Simulation summary

| Compound | Symmetry | Functional | Remark | ΔEf [eV atom⁻¹] | experimental value |
|---|---|---|---|---|---|
| CoNi₂Cu | R-3m | PBEsol | - | 0.02 | - |
| Ta₅Pd | Cmmm | HSE06 | - | -0.11 | - |
| SrPb₄ | I4/mmm | PET-MAD-S 1.6 (machine-learned potential) | - | -0.22 | - |
| MnSiO₃ | R-3 | HSE06 | - | -2.44 | MnSiO3 (P-1): formation enthalpy -315.7 kcal/mol, or -2.738 eV/atom (298 K, crystalline) |
| SrPbCl4 | P4/mmm | PBEsol | - | -1.89 | - |
| Sr₂Zn | I4/mcm | PET-MAD-S 1.6 (machine-learned potential) | - | -0.09 | - |
| MoPt₂Se₄Te₂ | P-3m1 | rVV10 | - | -0.28 | - |
| Cd₆S₅Se | C2/m | r²SCAN+SOC | - | -0.73 | - |
| V₂CO | R3m | RPA@r²SCAN | - | -1.21 | - |
| N4S5 | P21 | r²SCAN+D3(BJ) | - | 0.62 | - |
| GeSnO₃ | R-3c | PBEsol | - | -1.26 | - |
| HfZrTiTe₃S₃ | P1 | r²SCAN+rVV10 | doubtful: it includes the strain energy of another functional's geometry | -1.34 | - |
| Mg₅SSeTe₃ | R3m | r2SCAN | - | -1.21 | - |
| Ge₂S₃Te | P3m1 | rVV10 | - | -0.20 | - |
| L12 Cu₃Al | - | HSE06 | - | -0.19 | Cu3Al (phase not stated): formation enthalpy -16.8 kcal/mol (298 K) |
| Cd₄ZnS₅ | I-4m2 | SevenNet-0 (machine-learned potential) | - | -0.66 | - |
| Pd₅InSe | P4/mmm | rSCAN | doubtful: it includes the strain energy of another functional's geometry | -0.41 | - |
| SrMg₂In₃Pd₂ | Cm | optB88-vdW | doubtful: it includes the strain energy of another functional's geometry | -0.53 | - |
| Hf2Nb2CN3 | P4mm | HSE06 | - | -1.34 | - |
| Zr₂CS MAX phase | - | LDA | - | -1.56 | - |
| AgTlTe | P-6m2 | WC | doubtful: it includes the strain energy of another functional's geometry | -0.06 | AgTlTe (Pnma): formation enthalpy -63.59 kJ/mol (298 K, EMF) |
| In3AsS2 | Immm | LDA | doubtful: it includes the strain energy of another functional's geometry | -0.43 | - |
| InAl₂P₂Sb | Cm | PBEsol | - | -0.30 | - |
| Y4Bi3Sb | Cmmm | r2SCAN | - | -1.21 | - |